First-principles data

Mo2C (dimolybdenum carbide) (P-31m)
functional: DFT (r2SCAN)
resistivity from phonons at 300 K (in the basal plane): 48.16 μΩ cm
resistivity from phonons at 300 K (along c): 50.00 μΩ cm
electron-phonon coupling constant λ: 1.024
electrons' mean free path at 300 K: 2.228 nm
experiment: Mo2C (Pbcn): electron–phonon coupling constant = 0.51 (polycrystal, by McMillan's formula, inverted McMillan formula); Mo2C (hexagonal, P63/mmc): resistivity = 100 μΩ cm, resistivity = 41 μΩ cm (single crystal, along c, approximate, annealed at 2200 C for 4 h)

Al2Cu2IrPtTi2 (P-4m2)
functional: DFT (r2SCAN)
resistivity from phonons at 300 K (in the basal plane): 74.96 μΩ cm
resistivity from phonons at 300 K (along c): 77.46 μΩ cm
electron-phonon coupling constant λ: 0.638
electrons' mean free path at 300 K: 2.206 nm

CuYAs (P-6m2)
functional: DFT-PBEsol
resistivity from phonons at 300 K (in the basal plane): 32.63 μΩ cm
resistivity from phonons at 300 K (along c): 47.78 μΩ cm
electron-phonon coupling constant λ: 0.478
electrons' mean free path at 300 K: 4.427 nm

Mo2Ta2Nb3 (R-3m)
functional: DFT (r2SCAN)
resistivity from phonons at 300 K (in the basal plane): 15.47 μΩ cm
resistivity from phonons at 300 K (along c): 16.77 μΩ cm
electron-phonon coupling constant λ: 0.662
electrons' mean free path at 300 K: 5.058 nm

VB3 (R-3m), with the lattice vectors of WB3
functional: DFT (r2SCAN)
resistivity from phonons at 300 K (in the basal plane): 48.65 μΩ cm
resistivity from phonons at 300 K (along c): 44.28 μΩ cm
electron-phonon coupling constant λ: 0.778
electrons' mean free path at 300 K: 2.777 nm

ZnPd5Hf (P4/mmm)
functional: DFT (r2SCAN)
resistivity from phonons at 300 K (in the basal plane): 9.509 μΩ cm
resistivity from phonons at 300 K (along c): 10.94 μΩ cm
electron-phonon coupling constant λ: 0.170
electrons' mean free path at 300 K: 17.07 nm

AlTiLaGe2 (I-4m2)
functional: DFT (r2SCAN)
remark: doubtful
resistivity from phonons at 300 K (in the basal plane): 103.4 μΩ cm
resistivity from phonons at 300 K (along c): 79.33 μΩ cm
electron-phonon coupling constant λ: 0.314
electrons' mean free path at 300 K: 4.327 nm

Al6TaV (P4/mmm)
functional: DFT-PBEsol
remark: doubtful
resistivity from phonons at 300 K (in the basal plane): 33.66 μΩ cm
resistivity from phonons at 300 K (along c): 25.46 μΩ cm
electron-phonon coupling constant λ: 0.108
electrons' mean free path at 300 K: 29.43 nm

PtTiZr (I4mm)
functional: DFT (r2SCAN)
resistivity from phonons at 300 K (in the basal plane): 23.49 μΩ cm
resistivity from phonons at 300 K (along c): 35.60 μΩ cm
electron-phonon coupling constant λ: 0.524
electrons' mean free path at 300 K: 5.213 nm

GaInCu6 (P-6m2)
functional: DFT (r2SCAN)
resistivity from phonons at 300 K (in the basal plane): 6.399 μΩ cm
resistivity from phonons at 300 K (along c): 4.585 μΩ cm
electron-phonon coupling constant λ: 0.322
electrons' mean free path at 300 K: 15.21 nm

ZnRuZr2 (P4/mmm)
functional: DFT (r2SCAN)
resistivity from phonons at 300 K (in the basal plane): 27.44 μΩ cm
resistivity from phonons at 300 K (along c): 26.31 μΩ cm
electron-phonon coupling constant λ: 0.257
electrons' mean free path at 300 K: 9.292 nm

NbO (niobium monoxide) (Pm-3m), +0.5% uniaxial strain parallel to [111]
functional: DFT (r2SCAN)
resistivity from phonons at 300 K (in the basal plane): 18.57 μΩ cm
resistivity from phonons at 300 K (along c): 18.81 μΩ cm
electron-phonon coupling constant λ: 0.523
electrons' mean free path at 300 K: 8.111 nm
experiment: unstrained NbO (NaCl type, Pm-3m): resistivity = 13 μΩ cm (300 K)

Mg5Pd (P4/mmm)
functional: DFT (r2SCAN)
resistivity from phonons at 300 K (in the basal plane): 5.393 μΩ cm
resistivity from phonons at 300 K (along c): 6.811 μΩ cm
electron-phonon coupling constant λ: 0.227
electrons' mean free path at 300 K: 23.02 nm

GaZn3Ni3 (R-3m)
functional: DFT (r2SCAN)
resistivity from phonons at 300 K (in the basal plane): 16.31 μΩ cm
resistivity from phonons at 300 K (along c): 14.04 μΩ cm
electron-phonon coupling constant λ: 0.258
electrons' mean free path at 300 K: 9.448 nm

D022 MoNi3 (I4/mmm)
functional: DFT (r2SCAN)
resistivity from phonons at 300 K (in the basal plane): 14.62 μΩ cm
resistivity from phonons at 300 K (along c): 60.04 μΩ cm
electron-phonon coupling constant λ: 0.386
electrons' mean free path at 300 K: 5.144 nm

AuZr2 (I4/mcm)
functional: DFT-PBEsol
resistivity from phonons at 300 K (in the basal plane): 89.98 μΩ cm
resistivity from phonons at 300 K (along c): 55.57 μΩ cm
electron-phonon coupling constant λ: 0.951
electrons' mean free path at 300 K: 1.697 nm